Calculated properties

Task: estimate the HSE06 result for CaCo2P2 in I4/mmm.
Answer: volume 14 Å3/atom

Task: estimate the PBEsol result for tetragonal SrRuO3 in I4/mcm.
Answer: volume 12 Å3/atom
Measurements on SrRuO3 (Pnma) find a volume of 12.08 Å³/atom (diffraction).

Q: What does r²SCAN+rVV10 give for CoAg5 in Cmmm (remark: not the ground state)?
A: The volume is 16 Å3/atom.

Q: What does vdW-DF2 give for In2Ge2O7 in Fd-3m?
A: The volume is 12 Å3/atom.
Experimentally, In2Ge2O7 (C2/m) has a volume of 12.54 Å³/atom (diffraction).